formula  symmetry  experiment  theory  remark  result
CsPbI2Br  Pnma  CsPbI2Br (P21/m): volume = 48.16 Å³/atom (295 K, diffraction)  DFT-r2SCAN  -  volume 46 Å³ per atom
magnesium aluminum oxide spinel  Fd-3m  refractive index = 1.72 (spinel, visible light)  DFT-r2SCAN  of the electrons alone, at long wavelengths  refractive index 1.70; birefringence 0.000
Pd2HfGa  Fm-3m  -  HSEsol  -  energy of formation -0.9 eV per atom
MoPt2-type VPt2  Immm  a = 2.73, b = 3.8, c = 8.323 Å (diffraction, on the paper's own axes)  DFT-PBEsol  -  lattice constant a 2.707 Å; lattice constant b 3.784 Å; lattice constant c 8.301 Å
rubidium iron molybdate  P-3m1  -  r²SCAN0  -  computed least direct gap 5.33 eV
Heusler Co2TiAl  Fm-3m  a = 5.848 Å (L2_1)  RPBE  -  lattice constant a 5.879 Å
orthoferrite TbFeO3  -  electronic permittivity = 4.82 (orthorhombic perovskite, single crystal, along a, 300 K, infrared reflectivity fit)  revPBE+D3  -  electronic permittivity 11.0
R-phase BFO  -  C11 = 215 GPa (by acoustic pump-probe spectroscopy, on a single crystal)  DFT-r2SCAN  -  isotropic shear modulus 39.5 GPa; isotropic Young's modulus 106 GPa; isotropic Poisson's ratio 0.341; elastic constant C11 226 GPa; elastic constant C12 122 GPa; elastic constant C13 48.6 GPa